{"compound": "beryllium aluminum sulfide BeAl2S4", "space_group": "No. 111", "method": "DFT-r2SCAN", "volume [Å³ per atom]": 18.9}
{"compound": "iron osmium oxide FeOsO4", "space_group": "No. 109", "method": "DFT-HSE06", "volume [Å³ per atom]": 10.6}
{"compound": "rock-salt NbC", "space_group": "No. 225", "system": "without spin polarization", "method": "DFT-r2SCAN", "volume [Å³ per atom]": 11.2, "measured": "NbC (Fm-3m): volume = 11.16 Å³/atom (diffraction)"}
{"compound": "nickel zinc boride Ni9Zn7B4", "space_group": "No. 8", "method": "DFT-r2SCAN", "volume [Å³ per atom]": 10.5}
{"compound": "Cs2AsF5", "space_group": "No. 107", "method": "PBE0", "volume [Å³ per atom]": 23.7}
{"compound": "rubidium vanadium sulfide RbVS2", "space_group": "No. 15", "method": "r2SCAN+rVV10", "volume [Å³ per atom]": 26.6}
{"compound": "iron rhodium oxide FeRhO3", "space_group": "No. 148", "method": "r2SCAN+U", "volume [Å³ per atom]": 10.5}
{"compound": "cobalt gallium germanide Co3GaGe2", "space_group": "No. 191", "method": "DFT-r2SCAN", "volume [Å³ per atom]": 13.7}
{"compound": "PH3Cl3Br", "space_group": "No. 8", "method": "r2SCAN+D3", "volume [Å³ per atom]": 19.2}
{"compound": "vanadium cobalt boride V2CoB6", "space_group": "No. 191", "method": "DFT-PBE", "volume [Å³ per atom]": 7.6}
{"compound": "manganese fluoride MnF3", "space_group": "No. 74", "method": "r2SCAN+U", "volume [Å³ per atom]": 13.8, "measured": "MnF3 (C2/c): volume = 12.55 Å³/atom (diffraction)"}
{"compound": "ordered Sn0.5Ge0.25Si0.25", "space_group": "No. 122", "method": "DFT-r2SCAN", "volume [Å³ per atom]": 28.0}